How well do first-principles methods describe Cs2LiIr(CN)6 (Fm-3m)?

Volume
- calculated, r²SCAN+rVV10: 18.78 Å³/atom
- calculated, MACE-MPA-0 (machine-learned potential): 19.79 Å³/atom
- calculated, DFT-LDA: 17.91 Å³/atom
- calculated, DFT (r2SCAN): 19.24 Å³/atom
- calculated, DFT (PBEsol): 19.06 Å³/atom
- lab: 19.25 Å³/atom (diffraction)

Lattice constant a
- calculated, DFT (PBEsol): 10.68 Å
- lab: 10.72 Å (diffraction)